Calculated properties

We ran HSE06@PBE on a (10-10)-oriented wurtzite aluminum phosphide surface (10.0 Å slab) and found that its calculated band gap is 2.58 eV. In the lab, bulk AlP (F-43m) shows a band gap of 2.45 eV (300 K, indirect absorption edge).
When a (11-20)-oriented ordered Mg0.5Hg0.5Se0.5Te0.5 surface (P3m1) (6.7 Å slab) is calculated with HSEsol, the calculated band gap is 2.30 eV.